Task: estimate the HSE06 result for Ga$_{3}$PSe$_{2}$ (R3m).
Answer: calculated E$_{g}$ 1.44 eV

Q: What does HSE06 give for KLiO (P4/nmm)?
A: The calculated E$_{g}$ is 3.10 eV.

Task: estimate the HSE06+D3 result for famatinite-type In3GaAs4 (I-42m).
Answer: calculated E$_{g}$ 0.78 eV
Experimentally, In3GaAs4 (alloy, F-43m) has a band gap of 0.57 eV (13 K, photoluminescence).

Q: What does HSE06+D3 give for Sn2TeI2 (R-3m)?
A: The calculated E$_{g}$ is 1.13 eV.